* cubic PtInSn (#216): r²SCAN bulk modulus 108 GPa
* tetragonal LiMg2GaTe4 (#121): r2SCAN+rVV10 formation energy -0.86 eV/atom
* Na7PO6 (Pna21): a learned potential, on a structure that the potential relaxed and DFT didn't volume by a learned potential, on a structure that it relaxed and DFT didn't 13.59 Å³ per atom, formation energy by a learned potential, on a structure that it relaxed and DFT didn't -1.980 eV per atom, energy above rivals by a learned potential, on a structure that it relaxed and DFT didn't 44 meV per atom
* CsTa2O2 (I4/mmm): r²SCAN formation energy -0.99 eV/atom
* monoclinic Ti4Co7Si4 (#15): r²SCAN volume 12.0 Å³/atom
* TiWC2 (P-6m2): r²SCAN density 10.41 g/cm³, cohesive energy 7.39 eV/atom, states at Fermi level 0.189 per eV per atom
* Ba2Zn (I4/mmm): PBEsol shear modulus 11 GPa, Young's modulus 26 GPa
* tetragonal Mn3FeCo4 (#123): r²SCAN net magnetic moment 2.14 μB/atom
* monoclinic RbLi2Bi2SbTe3Se3 (#12): G0W0 from r2SCAN calculated band gap by G0W0 1.66 eV
* cubic Rh7Sn (#225), (111) surface plane: RPA, on RPBE's structures adsorption energy of CO in the RPA -1.60 eV
* orthorhombic CrTi2O6 (#51): r²SCAN formation energy -2.92 eV/atom
* hexagonal KBa2PCl2 (#194): r²SCAN density 3.31 g/cm³, energy above competing phases 21 meV/atom, cohesive energy 3.86 eV/atom
* Lu8Al4C9 (P2/m), interstitial He: r²SCAN change of the cell's net moment with one He atom added -0.43 μB
* hexagonal CsTh6Al7Ge2Si9 (#187): BEEF-vdW density 6.23 g/cm³, energy above competing phases 14 meV/atom, states at Fermi level 0.55 per eV per atom
* orthorhombic Ac9Sb4As2N3 (#62): r2SCAN+rVV10 volume 32.5 Å³/atom
* Ni16CrSi7O32 (Cm): r2SCAN+U largest atomic moment 1.72 μB, magnetisation 0.00 T, lead of parallel spins over the best other order -11 meV per magnetic atom
* rhombohedral K5Cr8S16 (#166): r²SCAN density 2.89 g/cm³, energy above competing phases 81 meV/atom, cohesive energy 3.82 eV/atom, states at Fermi level 0.45 per eV per atom
* tetragonal CaCeV2O8 (#119): HSE06 calculated band gap 3.35 eV
* orthorhombic Ba8SnO6 (#63), (010) surface plane: RPBE adsorption energy of C by RPBE 3.92 eV
* monoclinic BaZr4N6 (#11), (001) surface plane: r²SCAN surface energy 0.75 J/m2
* tetragonal SrBePF (#129): HSE06 with spin-orbit coupling where it matters, at 300 K density-of-states mass of the holes in HSE06 1.92 mₑ
* monoclinic Al6AsP5 (#5), Si substitutional on P (Si_P): the study of a defect (r2SCAN+rVV10, against HSE06's band edges) defect's formation energy in mid-gap, under the growth that favours it 1.25 eV
* alpha-EuB2O4: r²SCAN (remark: the magnetic order is undecided) net magnetic moment 1.00 μB/atom
* CuTcO4 (P-1): HSE06 calculated least direct gap 0.54 eV
* CdZn2GeAs2S2 (I-4m2): r²SCAN binding energy of a hydrogen-like donor 11.4 meV, orbital radius of a hydrogen-like donor 53.8 Å, static permittivity that screens a point charge 11.7
* tetragonal Pt4Si (#141), (116) surface plane: r²SCAN surface energy 1.65 J/m2
* orthorhombic Ca9In2O12 (#63): HSE06 calculated least direct gap 4.19 eV
* monoclinic Na6CrO4(O2)2 (#14): r²SCAN net magnetic moment 0.00 μB/atom
* monoclinic Be4PoSe3 (#6), H at an interstitial site (H_i): the study of a defect (r2SCAN+rVV10, against HSE06's band edges) defect's formation energy in mid-gap, under the growth that favours it 1.39 eV
* monoclinic TbIr2P (#14), spin-restricted: r²SCAN density 13.96 g/cm³, states at Fermi level 0.495 per eV per atom
* orthorhombic LiOH·H2O (#46): r2SCAN+D4 volume 7.4 Å³/atom; vs expt.: LiH3O2 (C2/m): volume 7.59 Å³/atom (diffraction)
* monoclinic Ac4SbSi2O8F (#11): r²SCAN net magnetic moment 0.00 μB/atom